Al2SnSe (I-42d), on the lattice of Al2SnTe | DSH | theoretical lowest direct bandgap 0.881 eV
CaPtBi2 (P-6m2) | LDA | average DOS within approximately ±0.4 eV of the Fermi level 0.546 states/eV per atom
ordered Ti0.5Zr0.5Si (C2/m) | PBEsol | formation enthalpy -0.58 eV per atom
CuPb2As3 (Cc), +1.5% (010) biaxial strain | PET-MAD-S 1.6 (machine-learned potential) | energy difference ΔE with respect to the unstrained lattice 3.287 meV per atom | ⟨σ∥⟩ (tension positive) 1.253 GPa
MoN (P63/mmc), +2.4% (11-20) biaxial strain | HISS | V/N 10.0 Å³/atom [lab value: unstrained MoN (P63mc): volume 10.01 Å³/atom (diffraction)]
SrCaPt2Ga2 (P-3m1) | SOGGA | average DOS within approximately ±0.2 eV of the Fermi level 0.580 states/eV per atom
Mn2SnS4 (Cmmm) | HSE06 | theoretical lowest direct bandgap 2.104 eV | maximum atom-resolved spin moment 4.545 μB
Pb2TiSe2S2 (Fmm2) | PET-OMat-S (machine-learned potential) | formation enthalpy -0.77 eV per atom
Sr2LaYAg2Se6 (Cm) | HSE06 | theoretical electronic band gap 1.52 eV
BaSr3Mg2P4 (Cm) | r2SCAN | V/N 27.9 Å³/atom
NbRh3 (Pm-3m), -2% (111) biaxial strain | PET-OMat-S (machine-learned potential) (remark: without LO-TO splitting) | highest phonon wavenumber at q = 0 (without LO–TO splitting) 242 cm⁻¹
BaTiP2S8 (P-3) | PBEsol (remark: doubtful) | ε(0) 28.8
Cu4Si (I4/m) | r2SCAN | unit cell dimension a 5.616 Å | length of lattice vector c 3.667 Å | ρ 8.104 g/cc | average nearest-neighbor distance ⟨dNN⟩ 2.469 Å | minimum first-shell distance around Cu 2.469 Å | longest Cu bond length in the first coordination shell 2.567 Å [lab value: Cu4Si (phase not stated): density 7.53 g/cm³]
MgCdHg2S4 (Cm) | LDA | V/N 24.1 Å³/atom
CaNiF6 (R-3), +4.5% uniaxial strain parallel to [1-100] | PBEsol | lowest optical phonon frequency at Γ (imaginary shown as negative) 98.01 cm⁻¹ | mean clamped-ion dielectric constant 2.890 | n_avg (long-wavelength limit, mean over directions) 1.700
ZnBi2TiO6 (R3) | PBEsol | formation enthalpy -1.86 eV per atom
VTaGe4 (C2/m), under 20 GPa | r2SCAN (remark: without LO-TO splitting) | highest phonon wavenumber at q = 0 (without LO–TO splitting) 306 cm⁻¹
CsSnCl3 (Pnma) | PET-OMAD-S+D3(BJ) (machine-learned potential) | Debye temperature (elastic) 170.2 K
Cu2AlGaCl8 (C2) | optB88-vdW (remark: doubtful: it relaxed to a cell whose proportions differ from the given one's by over 8%) | V/N 23.7 Å³/atom
RbLiZrF6 (P312) | HSE06 | V/N 17.6 Å³/atom
In5P3AsSb (Cm) | GFN1-xTB (tight binding) | V/N 28.2 Å³/atom
BaCd3S4 (P4/mmm), under 2 GPa | r2SCAN+SOC | theoretical electronic band gap 0.35 eV
KRb3Br2Cl2F4 (Amm2) | SevenNet-l3i5 (machine-learned potential) | formation enthalpy -1.87 eV per atom
LiVO2 (P63/mmc) | PBEsol (remark: without LO-TO splitting) | highest phonon wavenumber at q = 0 (without LO–TO splitting) 786 cm⁻¹
BaBiAs (P21/m), cell parameters taken from BaSbAs | r2SCAN+SOC (remark: doubtful) | average DOS within approximately ±0.2 eV of the Fermi level 0.318 states/eV per atom
SrSiP (P4/nmm) | MACE-MPA-0 (machine-learned potential) | formation enthalpy -0.55 eV per atom
ZrNi6Al (P4/mmm), -1.5% (110) biaxial strain | LDA | average DOS within approximately ±0.2 eV of the Fermi level 0.716 states/eV per atom
alpha-WCl6, under 4 GPa | HSE06+D3 | V/N 22.1 Å³/atom [lab value: WCl6 (R-3) at ambient pressure: volume 25.50 Å³/atom (diffraction)]
BeMgSn2P4 (I-42m) | PBEsol | direction-averaged hole mass mh (harmonic mean) 0.215 m_0 | arithmetic mean of the Voigt and Reuss shear moduli 36.37 GPa | VRH Young's modulus 93.00 GPa | elastic stiffness constant C11 110.0 GPa | elastic stiffness constant C12 52.90 GPa
InGaAlN3 (P3m1), -2% biaxial strain in the (11-20) plane | PET-OMat-S (machine-learned potential) | V/N 12.4 Å³/atom
CsPbSe3 (P-1) | PET-MAD-S 1.6+D3(BJ) (machine-learned potential) (remark: without LO-TO splitting) | highest phonon wavenumber at q = 0 (without LO–TO splitting) 250 cm⁻¹
CsNa2CuO2 (I4/mmm) | AM05 | elastic stiffness constant C11 67.20 GPa | elastic stiffness constant C12 22.37 GPa | elastic stiffness constant C13 32.94 GPa | elastic stiffness constant C33 54.16 GPa | elastic stiffness constant C44 4.83 GPa